DFT results

According to HSEsol, GdAu3O6 (C2/c) (remark: the magnetic order is undecided) has a maximum local magnetic moment of 6.89 μB, a magnetization of 0.00 T and an E(lowest non-FM order) − E(FM) of 0.0 meV per magnetic atom.
According to PBEsol, Sc2NbMo2C4H (R-3m) (remark: the magnetic order is undecided) has a maximum local magnetic moment of 0.05 μB, a magnetization of 0.04 T, a magnitude of the spin polarisation of the Fermi-level density of states of 25 % and an E(lowest non-FM order) − E(FM) of 3 meV per magnetic atom.
According to r2SCAN, L12 TiZn3 (Pm-3m) has a maximum local magnetic moment of 0.70 μB, a magnetization of 0.00 T, a magnitude of the spin polarisation of the Fermi-level density of states of 0.00 % and an E(lowest non-FM order) − E(FM) of -26 meV per magnetic atom.
At the r2SCAN level, Cs3Ag (P-62m) (remark: the magnetic order is undecided) shows a maximum local magnetic moment of 0.03 μB, a magnetization of 0.01 T and a magnitude of the spin polarisation of the Fermi-level density of states of 31 %.
According to r²SCAN+U, FeNbO4 (P21212) has a maximum local magnetic moment of 3.91 μB, a magnetization of 0.00 T and an E(lowest non-FM order) − E(FM) of -126 meV per magnetic atom.
According to r2SCAN, W2Mn (I4/mmm) has a maximum local magnetic moment of 2.88 μB, a magnetization of 0.00 T, a magnitude of the spin polarisation of the Fermi-level density of states of 0.00 % and an E(lowest non-FM order) − E(FM) of -68 meV per magnetic atom.
According to r2SCAN, CoS (cobalt(II) sulfide) (R3m) has a maximum local magnetic moment of 0.59 μB, a magnetization of 0.00 T, a magnitude of the spin polarisation of the Fermi-level density of states of 0.00 % and an E(lowest non-FM order) − E(FM) of -6 meV per magnetic atom.
At the r2SCAN level, TmMn6GaGe5 (Cmm2) (remark: 4f moments left out) shows a maximum local magnetic moment of 3.38 μB, a magnetization of 0.00 T, a magnitude of the spin polarisation of the Fermi-level density of states of 0.00 % and an E(lowest non-FM order) − E(FM) of -22 meV per magnetic atom.
According to r2SCAN, Sr2AlIrO6 (Fm-3m) has a maximum local magnetic moment of 0.69 μB, a magnetization of 0.00 T, a magnitude of the spin polarisation of the Fermi-level density of states of 0.00 % and an E(lowest non-FM order) − E(FM) of -24 meV per magnetic atom.
According to r²SCAN+U, Ca3VO4 (I4/mmm) has a maximum local magnetic moment of 2.27 μB, a magnetization of 0.00 T and an E(lowest non-FM order) − E(FM) of -44 meV per magnetic atom.
At the r2SCAN level, Fe3Cu3Zn2 (P4/mmm) shows a maximum local magnetic moment of 3.01 μB, a magnetization of 1.01 T, a magnitude of the spin polarisation of the Fermi-level density of states of 38 % and an E(lowest non-FM order) − E(FM) of 5 meV per magnetic atom.
At the PBEsol level, BaFeN3 (Cmcm) (remark: the magnetic order is undecided) shows a maximum local magnetic moment of 0.16 μB, a magnetization of 0.00 T, a magnitude of the spin polarisation of the Fermi-level density of states of 0.00 % and an E(lowest non-FM order) − E(FM) of -3 meV per magnetic atom.
At the r²SCAN+U level, HgNiMn2O6 (R3) shows a maximum local magnetic moment of 2.68 μB, a magnetization of 0.00 T and an E(lowest non-FM order) − E(FM) of -28 meV per magnetic atom.
According to r²SCAN+U, Cu3TiO4 (P2/m) has a maximum local magnetic moment of 0.69 μB, a magnetization of 0.00 T and an E(lowest non-FM order) − E(FM) of -2 meV per magnetic atom.
According to HSE06, MnGaO3 (Pmma) has a maximum local magnetic moment of 3.31 μB, a magnetization of 0.00 T and an E(lowest non-FM order) − E(FM) of -47 meV per magnetic atom.
At the r2SCAN level, KFeS2 (potassium dithioferrate) (C2/c) shows a maximum local magnetic moment of 3.46 μB, a magnetization of 0.00 T and an E(lowest non-FM order) − E(FM) of -406 meV per magnetic atom. Experimentally, KFeS2 (phase not stated) has an ordered moment of 2.43 μB (single crystal, for Fe, 4.2 K, neutron diffraction).
According to r²SCAN+U, CuMnF6 (P-1) has a maximum local magnetic moment of 2.51 μB, a magnetization of 0.00 T and an E(lowest non-FM order) − E(FM) of -3 meV per magnetic atom.
According to r2SCAN, LiMn2Te3 (P6322) has a maximum local magnetic moment of 4.40 μB, a magnetization of 0.73 T, a magnitude of the spin polarisation of the Fermi-level density of states of 99 % and an E(lowest non-FM order) − E(FM) of 8 meV per magnetic atom.
According to r²SCAN+U, CaCo3Ti4O12 (R3) (remark: the magnetic order is undecided) has a maximum local magnetic moment of 2.58 μB, a magnetization of 0.51 T and an E(lowest non-FM order) − E(FM) of 0.0 meV per magnetic atom. Experiment gives CaCo3Ti4O12 (Im-3) an ordered moment of 3.76 μB (for Co, 1.6 K, neutron powder diffraction).
According to r2SCAN, Ti3Mn3GaGe2 (P-62m) has a maximum local magnetic moment of 3.33 μB, a magnetization of 0.61 T, a magnitude of the spin polarisation of the Fermi-level density of states of 20 % and an E(lowest non-FM order) − E(FM) of 136.5 meV per magnetic atom.
According to r2SCAN, MnAu3 (Pm-3m) has a maximum local magnetic moment of 4.40 μB, a magnetization of 0.00 T, a magnitude of the spin polarisation of the Fermi-level density of states of 0.00 % and an E(lowest non-FM order) − E(FM) of -76 meV per magnetic atom.
According to r²SCAN+U, GdTiMoO6 (P212121) (remark: the magnetic order is undecided) has a maximum local magnetic moment of 6.87 μB, a magnetization of 0.00 T and an E(lowest non-FM order) − E(FM) of -1 meV per magnetic atom.
According to r²SCAN+U, MnTi2GeO6 (R3) has a maximum local magnetic moment of 4.20 μB, a magnetization of 0.00 T and an E(lowest non-FM order) − E(FM) of -1 meV per magnetic atom.
At the r²SCAN+U level, Na5NiO4 (Pbca) shows a maximum local magnetic moment of 1.86 μB, a magnetization of 0.00 T and an E(lowest non-FM order) − E(FM) of -4 meV per magnetic atom.
At the r²SCAN+U level, Pt2VO6 (C2/m) (remark: the magnetic order is undecided) shows a maximum local magnetic moment of 0.84 μB, a magnetization of 0.00 T and an E(lowest non-FM order) − E(FM) of -1 meV per magnetic atom.
At the r²SCAN+rVV10 level, monoclinic MnSb2S4 shows a maximum local magnetic moment of 4.31 μB, a magnetization of 0.00 T and an E(lowest non-FM order) − E(FM) of -15 meV per magnetic atom.
At the r2SCAN level, PoO2 (P63/mmc) (remark: the magnetic order is undecided) shows a maximum local magnetic moment of 0.04 μB, a magnetization of 0.02 T and a magnitude of the spin polarisation of the Fermi-level density of states of 82 %.
According to r2SCAN, Ti2MnCo3Sb3 (Imm2) (remark: the magnetic order is undecided) has a maximum local magnetic moment of 3.73 μB, a magnetization of 0.23 T, a magnitude of the spin polarisation of the Fermi-level density of states of 100 % and an E(lowest non-FM order) − E(FM) of 3 meV per magnetic atom.
According to r²SCAN+U, Mg4FeO5 (P21/m) has a maximum local magnetic moment of 3.35 μB, a magnetization of 0.00 T and an E(lowest non-FM order) − E(FM) of -17 meV per magnetic atom.
At the r2SCAN level, Fe3Ge4Sb3 (Im-3m) shows a maximum local magnetic moment of 0.74 μB, a magnetization of 0.00 T and an E(lowest non-FM order) − E(FM) of -2 meV per magnetic atom.
At the r2SCAN level, Pb3BiNiNb3O13 (P31) shows a maximum local magnetic moment of 1.64 μB, a magnetization of 0.00 T and an E(lowest non-FM order) − E(FM) of -2 meV per magnetic atom.
At the r2SCAN level, Co2Pt (I4/mmm) shows a maximum local magnetic moment of 2.15 μB, a magnetization of 1.35 T, a magnitude of the spin polarisation of the Fermi-level density of states of 75 % and an E(lowest non-FM order) − E(FM) of 47.5 meV per magnetic atom.